Computed values

Compound  Space group  System  experiment  Functional  Remark  Theoretical E_gap [eV]
MnNi2  P4/mmm  -  -  DFT-r2SCAN  -  0.00
Pd4SnSi  Pnma  -  -  r²SCAN+rVV10  -  0.00
Ba₂PCl  No. 166  -  -  DFT-HSE06  -  1.95
Tl₃AlF₆  No. 148  -  -  DFT-r2SCAN  -  4.26
ordered AlSb₀.₈₇₅P₀.₁₂₅  No. 216  -  -  GW (G0W0 from r²SCAN)  -  1.50
Ga₂GeO₅  No. 58  -  -  r²SCANh  -  4.30
TbIrGe  No. 62  -  -  DFT-r2SCAN  4f levels left out  0.00
cubic quadruple perovskite NdMn₇O₁₂  -  -  -  DFT-r2SCAN  4f levels left out  0.00
ZnAl4As4Se  Pmn21  -  -  DFT-HSE06  -  2.23
Sb16Te3  R-3m  -  -  DFT-HSE06  -  0.00
V₃C₂  No. 71  -  -  DFT-r2SCAN  -  0.00
SrFeSbO5  Pbam  -  -  r²SCAN+U  -  2.06
Mn₂Sn₃O₈  No. 186  -  -  DFT-HSE06  -  1.73
HfV3O9  Cc  -  -  DFT-HSE06  -  2.12
Zr3SnO8  P1  -  -  evGW0  -  5.72
ScSbTe  No. 62  -  -  DFT-HSE06  -  0.25
PbP₂S₆  No. 146  -  -  r²SCAN+rVV10  -  0.53
La2Hf2O7  Cmc21  -  La2Hf2O7 (Fd-3m): band gap 5.6 eV (film, photoconductivity)  DFT-HSE06  -  5.67
chalcopyrite AgGaSe₂  No. 122  start: HSE06  band gap 1.8 eV (powder, optical band gap)  GW (G0W0 from HSE06)  -  1.77
Sr3SnS4  Pmmm  -  -  DFT-HSE06  -  2.01
HoTa₇O₁₉  No. 188  -  -  DFT-HSE06  4f levels left out  4.84
PbCl2-type BaBrCl  -  -  -  DFT-HSE06  -  5.97
Ba(PF₆)₂  No. 115  -  -  DFT-HSE06  -  10.10
pyrite-type MgO₂  -  -  MgO2 (Pa-3): optical gap 4.41 eV (nanostructure, UV-Vis absorption)  DFT-HSE06  -  6.35